DFT results

| crystal | space group | case | measured | functional | remark | theoretical smallest direct gap [eV] |
|---|---|---|---|---|---|---|
| antifluorite K2Se | Fm-3m | (111) surface, 4.3 Å film | - | HSE06@PBE | - | 2.893 |
| Sn2GeSe6 | P-31m | - | - | HSE06@PBE | - | 0.962 |
| TlSbSn2O6 | Amm2 | - | - | optB88-vdW | - | 1.212 |
| chalcopyrite ZnSnP2 | I-42d | (110) surface, 7.9 Å film | ZnSnP2 (chalcopyrite, I-42d): band gap 1.45 eV (300 K, direct, undoped) | HSE06@PBE | - | 1.770 |
| (010)-oriented Au2O3 surface | Fdd2 | film 9.6 angstroms in thickness | - | HSE06@PBE | - | 1.367 |
| ordered GaP0.5As0.5 | P-4m2 | - | GaP0.5As0.5 (alloy, F-43m): smallest direct gap 2.04 eV (polycrystal, 1e+17 carriers per cm³, 300 K, electroreflectance) | GLLB-SC | - | 1.923 |
| (10-10)-oriented InN surface | - | film 15.3 angstroms in thickness | bulk InN (P63mc): band gap 0.7 eV (300 K, direct) | PBEsol+D3(BJ) | - | 0.166 |
| (010)-oriented AgBiO2 surface | C2/m | film 3.5 angstroms in thickness | - | hybrid DFT (HSE06) | - | 3.088 |
| Te2As2S | C2/m | - | - | HSE06@PBE | - | 0.734 |
| hexagonal-diamond Ge | P63/mmc | (0001) surface, 6.7 Å film, hydrogen-capped | - | RPBE | - | 0.427 |
| ZrO2 | Pnma | (010) surface, 3.4 Å film | bulk ZrO2 (monoclinic, P21/c): smallest direct gap 5.3 eV (electron energy loss spectroscopy) | PBE0@PBE | - | 7.192 |
| GeBiSbTe4 | R3m | - | GeBiSbTe4 (trigonal, R-3m): band gap 0.2 eV | DFT-PBEsol | - | 0.364 |
| alpha-GeTe | R3m | - | - | BLYP | - | 0.527 |
| 3R-GaSe | - | two-dimensional crystal, 1-layer slab | GaSe (R3m): band gap 2.3 eV (film, doped, 3 layers, 77 K, Scanning tunnelling spectroscopy) | HSE06@PBE | - | 3.009 |
| SnGe2 | Imm2 | (010) surface, 6.4 Å film, hydrogen-capped | - | DFT-PBE | - | 0.747 |
| MoO2Br2 | Cc | two-dimensional crystal, 2L | - | HSE06@PBE | doubtful: the step to a band edge, which was taken from another method's bands, may not hold here | 2.301 |